DFT results

Formula, Space group, System, Functional, Volume [Å^3/atom], lab value
NiFe, Fmmm, -1% uniaxial strain along [100], DFT-PBEsol, 10.8, unstrained NiFe (P4/mmm): volume 11.49 Å³/atom (diffraction)